Simulation summary

In the lab, Al0.75Ga0.25N (alloy, wurtzite, P63mc) shows a band gap of 5.25 eV (film, 300 K, deep-UV photoluminescence). When ordered Al0.75Ga0.25N [#221] is calculated with HSEsol, the calculated E_g (direct) is 3.402 eV and the median optical transition energy is 10.59 eV. In experiments on ScPb2TaO6 (Fm-3m), a = 8.136 Å (powder X-ray diffraction). We ran HSE06 hybrid DFT on cubic ScPb2TaO6 [Fm-3m] and found that its a-axis length is 8.130 angstrom, its mass density is 9.100 g/cm^3, its nearest-neighbor distance averaged over all atoms is 2.169 angstrom, its d_min(Ta–first shell) is 1.979 angstrom and its d_max from Ta to its first coordination shell is 1.979 angstrom. When the hafnium tin silicide Hf5SnSi2 [#140] is calculated with r2SCAN meta-GGA, the cell volume per atom is 19.4 Å³ per atom. We ran DFT-LDA on Ag3K3SbAs [#160] and found that its calculated E_g (direct) is 1.229 eV. We ran PET-OMAD-S (machine-learned potential) on a sheet of GeSbGaTe4 and found that its formation energy from the elements is -0.12 eV/atom. When dibarium diphosphate [#12] is calculated with DFT (PBEsol), the softest optical mode frequency at q = 0 (negative if unstable) is -41.30 1/cm, the E_onset (α = 10 μm⁻¹) is 6.255 eV, the reflectance R at λ = 589 nm is 7.364 %, the n at 589 nm is 1.745, the k (589 nm) is 0.000 and the n at 193 nm is 2.131. When MgCd5Se4Te2 [#156] is calculated with PBE0, the calculated E_g (direct) is 1.710 eV. When CsGeSbI6 [#163] is calculated with revPBE0, the calculated band gap is 3.76 eV.